First-principles data

When BrHg3ITe2 (space group C2/m, no. 12) is calculated with r2SCAN+rVV10, the volume is 33.1 Å³ per atom. When BrHg3ITe2 (C2) is measured, the volume is 33.27 Å³/atom (diffraction). We ran r²SCAN on ScPd3Ga2 (space group P63/mmc) and found that its shear modulus is 53.4 GPa, its Young's modulus is 142 GPa, its Poisson ratio is 0.33, its density is 8.76 g/cm³, its hydrostatic bulk modulus is 136 GPa and its universal anisotropy index is 0.15.